rock-salt calcium oxide, -2.4% uniaxial strain along [110]; PBEsol; atomic volume 13.4 Å^3/atom [lab value: unstrained CaO (Fm-3m): volume 13.91 Å³/atom (diffraction)]
Ti$_5$Ta (space group P$\bar{6}$2m), +2.4% uniaxial strain along [0001], other dimensions held; r2SCAN; D(E) averaged from about 0.2 eV below to about 0.2 eV above E$_F$ 1.385 states/eV per atom; E$_{strained}$ − E$_{unstrained}$ 6.993 meV atom⁻¹; longitudinal stress in uniaxial tension (+) or compression (−) 5.019 GPa
Co6NiTa2Si2 (space group P3m1); r2SCAN; atomic volume 11.9 Å^3/atom
CuMgO2 (space group I4mm); r2SCAN+D3(BJ) (remark: doubtful); D(E) averaged from about 0.2 eV below to about 0.2 eV above E$_F$ 0.177 states/eV per atom; mean Fermi velocity ⟨v$_F$⟩ 6.698 10⁵ m/s
ordered CuBa$_{0.5}$Sr$_{0.25}$Ca$_{0.25}$Bi (space group C2/m); AM05; D(E) averaged from about 0.4 eV below to about 0.4 eV above E$_F$ 0.190 states/eV per atom
WVSTe$_3$ (space group P3m1); r2SCAN+rVV10; atomic volume 23.8 Å^3/atom
zinc ferrite (ZnFe$_2$O$_4$) (space group Imma); HSE06; calculated E$_g$ (direct) 2.688 eV; G$_H$ 74.12 GPa; polycrystalline Young's modulus (Hill) 197.3 GPa; maximum spin magnetic moment on a single atom 4.125 μB; Poisson's ratio ν$_H$ in the Hill approximation 0.331; longitudinal sound velocity v$_l$ (polycrystalline) 7.367 km/s [lab value: ZnFe2O4 (Fd-3m): shear modulus 62.5 GPa (single crystal, Hill average of ultrasonic elastic constants of Watanabe et al.), ordered moment 4 μB (for Fe, 4.2 K), longitudinal speed of sound 7.276 km/s (Hill average of ultrasonic elastic constants of Li et al.); ZnFe2O4 (spinel, Fd-3m): smallest direct gap 2.3 eV (optical)]
Co$_4$NiVS$_8$ (space group R3m), +2% biaxial strain in the (0001) plane; HSE06 (remark: doubtful); maximum spin magnetic moment on a single atom 2.459 μB
YNiCu (space group Pmma), +1% biaxial strain in the (100) plane; r2SCAN; unit cell dimension a 3.975 Å; b 3.739 Å; unit cell dimension c 7.191 Å; density 6.561 g/cm³; ⟨d$_{NN}$⟩ 2.535 Å; distance from yttrium to the closest atom in its first coordination shell 2.938 Å
TiNbSn2As2 (space group P4mm), +1.5% biaxial strain in the (001) plane; r2SCAN; calculated band-gap energy 0.00 eV
NbW7 (space group P4/mmm), +1.2% uniaxial strain along [110]; r2SCAN-L; D(E) averaged from about 0.2 eV below to about 0.2 eV above E$_F$ 0.362 states/eV per atom
C$_6$H$_7$NS$_3$ (space group P2$_1$/m); r2SCAN; ⟨ε$_∞$⟩ 3.088; static refractive index n(0) averaged over directions 1.757
Ti2ZrRuN4 (space group P-6m2), at 3 GPa; HSE06; atomic volume 10.2 Å^3/atom
ordered Cd$_{0.2}$Hg$_{0.8}$Se$_{0.4}$Te$_{0.6}$ (space group I$\bar{4}$m2); Stillinger-Weber (force field); elastic stiffness c44 20.45 GPa; Poisson's ratio ν$_H$ in the Hill approximation 0.335; longitudinal sound velocity v$_l$ (polycrystalline) 2.981 km/s; polycrystalline transverse sound velocity 1.483 km/s; Debye temperature from elastic constants 157.0 K
CuAgAl2S3Te (space group Cm); LDA (remark: doubtful: it includes the strain energy of another functional's geometry); E$_{rel}$ (reference: P1 ordering, 67% unlike pairs) 9.306 meV atom⁻¹
Y4AuZn (space group P4/mmm); vdW-DF-C09; calculated band-gap energy 0.00 eV